Calculated properties

Q: What does PBE+U give for red bronze KMo3O9 (C2/m)?
A: The volume per atom is 15.1 Å^3/atom.
In the lab, it shows a volume of 13.59 Å³/atom (diffraction).

Task: estimate the revTPSS result for hexagonal holmium manganite (P6$_3$cm, No. 185) (remark: 4f moments left out).
Answer: net spin moment 0.27 μB/atom

Q: What does revPBE give for gadolinium gallium garnet (Gd$_3$Ga$_5$O$_{12}$) (remark: in its own antiferromagnetic order)?
A: The net spin moment is 0.00 μB/atom.

Q: What does r2SCAN+D3 give for Lu$_5$Sn$_3$ (P6$_3$/mcm, No. 193)?
A: The volume per atom is 25.7 Å^3/atom.

Q: What does r2SCANh give for Ag$_2$PdO$_2$ (Immm, No. 71)?
A: The volume per atom is 13.6 Å^3/atom.
In experiments on it, the volume is 13.56 Å³/atom (diffraction).

Q: What does revPBE+D3 give for matlockite-type lead fluorobromide?
A: The volume per atom is 22.4 Å^3/atom.
Experimentally, it has a volume of 22.10 Å³/atom (diffraction).

Task: estimate the HSE06 hybrid DFT result for iron orthotitanate (Fe$_2$TiO$_4$) (Imma, No. 74).
Answer: m$_{spin}$(Fe) 3.44 μB
Measurements on Fe2TiO4 (phase not stated) find an ordered moment of 4.2 μB (for Fe, 4.2 K).

Task: estimate the MS2 result for beta-FeB (Pnma).
Answer: bulk modulus B$_0$ 260 GPa
When it is measured, the bulk modulus is 248 GPa (powder, X-ray diffraction in a diamond anvil cell to 24 GPa).

Q: What does HSE06+D3 give for cubic Laves phase LuFe$_2$?
A: The m$_{spin}$(Lu) is 0.55 μB and the m$_{spin}$(Fe) is 2.93 μB.
As measured, it has an ordered moment of 1.7 μB (C15 cubic Laves, for Fe, neutron diffraction).

Task: estimate the DFT (PBE) result for SiI4 (Pa-3).
Answer: formation energy -0.38 eV/atom
In the lab, it shows a formation enthalpy of -189.5 kJ/mol (298 K).

Task: estimate the rev-vdW-DF2 result for tetragonal CsO2 (I4/mmm).
Answer: a 4.353 angstrom and lattice parameter c 7.251 angstrom
Experiment gives it a = 6.29 Å (CaC2 type, larger face-centred tetragonal cell).

Task: estimate the revTPSS result for RbPb$_2$Cl$_5$ (P2$_1$/c, No. 14).
Answer: formation energy -1.41 eV/atom

Q: What does DFT-LDA give for chalcopyrite ZnSnAs2 (I-42d)?
A: The v$_L$ is 4.43 km s⁻¹, the v$_T$ is 2.46 km s⁻¹ and the Debye temp. is 279 K.
In the lab, ZnSnAs2 (I-42d) shows a transverse speed of sound of 2.49 km/s and a Debye temperature of 271 K (from data near 4 K, thermal conductivity).

Q: What does vdW-DF2 give for L12 CrPt$_3$ (Pm-3m, No. 221) (remark: in its own antiferromagnetic order)?
A: The net spin moment is 0.00 μB/atom.
Experimentally, CrPt3 (Pm-3m) has a net moment of 0.63 μB/atom (from the magnetisation, on an annealed alloy).

Task: estimate the revPBE result for marcasite-type iron diselenide (Pnnm, No. 58).
Answer: elastic tensor component C$_{33}$ 221 GPa, elastic tensor component C$_{44}$ 67.9 GPa and elastic tensor component C$_{66}$ 106 GPa

Task: estimate the r2SCANh result for ferroelectric sodium nitrite.
Answer: NAC-corrected ω$_{max}$ at Γ 1437 cm^-1

Q: What does B3LYP give for cubic ruthenium diselenide?
A: The calculated band-gap energy is 1.99 eV.
Experimentally, it has an optical gap of 1.0 eV (298 K).

Task: estimate the LAK result for ScAg$_2$ (I4/mmm, No. 139).
Answer: a 3.601 angstrom and lattice parameter c 9.223 angstrom
Experiment gives it a = 3.519, c = 8.992 Å (MoSi2 type).

Q: What does HSE06 hybrid DFT give for MAX-phase Ti$_2$GaN?
A: The isotropic shear modulus is 126 GPa, the polycrystalline elastic modulus E is 307 GPa, the Poisson coefficient ν in the isotropic approximation is 0.214, the elastic tensor component C$_{11}$ is 349 GPa, the elastic tensor component C$_{12}$ is 84.6 GPa and the elastic tensor component C$_{13}$ is 108 GPa.

Q: What does MS2 give for demicheleite-(Br) (bismuth sulfobromide)?
A: The formation energy is -0.56 eV/atom.
As measured, BiSBr (Pnma) has a formation enthalpy of -168 kJ/mol, or -0.581 eV per atom (give or take 0.02, at 298 K, from decomposition pressures).

Q: What does G0W0 from PBE give for RbInS$_2$ (C2/c, No. 15) (cell and ions relaxed in r2SCAN+rVV10)?
A: The calculated smallest direct band-gap energy E$_g$,dir is 3.67 eV.

Task: estimate the SCAN result for Tl$_6$SI$_4$ (P4/mnc, No. 128).
Answer: volume per atom 38.0 Å^3/atom
Experimentally, it has a volume of 36.69 Å³/atom (293 K, diffraction).

Q: What does r2SCAN+rVV10 give for CsCl-type ErAu?
A: The a is 3.517 angstrom.
Experimentally, ErAu (Pm-3m) has a = 3.527 Å (diffraction).

Task: estimate the r2SCAN meta-GGA result for Li$_2$EuGeS$_4$ (I-42m, No. 121).
Answer: calculated band-gap energy 0.36 eV
Measurements on it find a band gap of 2.54 eV.

Task: estimate the revTPSS result for calcium dialuminate (CaAl$_4$O$_7$) (C2/c, No. 15).
Answer: a 12.950 angstrom, cell parameter along the b axis 8.935 angstrom, lattice parameter c 5.461 angstrom and ∠(a, c) 107.20 °
In experiments on it, a = 12.886, b = 8.883, c = 5.442 Å (295 K, powder X-ray diffraction, on the paper's own axes).

Task: estimate the revTPSS result for chalcopyrite manganese germanium diarsenide (remark: in its own antiferromagnetic order).
Answer: net spin moment 0.00 μB/atom

Q: What does rVV10 give for CdI2-type MgI2 (P-3m1)?
A: The volume per atom is 34.9 Å^3/atom.
Measurements on it find a volume of 34.18 Å³/atom (150 K, diffraction).

Task: estimate the r2SCAN with independent particles and HSE06's gap result for LiGaO2 (Pna21) (on the r2SCAN structure).
Answer: electronic part of the relative permittivity (ε$_{el}$) 2.96
As measured, it has an electronic permittivity of 3.05 (along a).

Task: estimate the DFT (PBEsol) result for Gd$_4$GaSbS$_9$ (Aea2, No. 41).
Answer: a 13.435 angstrom, cell parameter along the b axis 13.705 angstrom and lattice parameter c 14.010 angstrom
In experiments on it, a = 13.573, b = 13.896, c = 14.098 Å (293 K, diffraction, on the paper's own axes).

Task: estimate the PBE0 result for pyrite-type platinum diantimonide (Pa-3, No. 205).
Answer: calculated band-gap energy 0.60 eV
Experiment gives PtSb2 (Pa-3) a band gap of 0.1 eV (pyrite, indirect, optical absorption).

Task: estimate the PBE0 result for rhombohedral SbI3 (R-3) (on the r2SCAN+rVV10 structure).
Answer: calculated band-gap energy 3.25 eV
When it is measured, the band gap is 2.3 eV.

Task: estimate the revPBE result for boron carbide (B$_4$C) (Cm, No. 8) (remark: in the model cell's axes, which needn't be the real crystal's).
Answer: elastic tensor component C$_{11}$ 488 GPa, elastic tensor component C$_{12}$ 94.2 GPa, elastic tensor component C$_{13}$ 88.1 GPa, elastic tensor component C$_{33}$ 537 GPa, elastic tensor component C$_{44}$ 199 GPa and elastic tensor component C$_{66}$ 182 GPa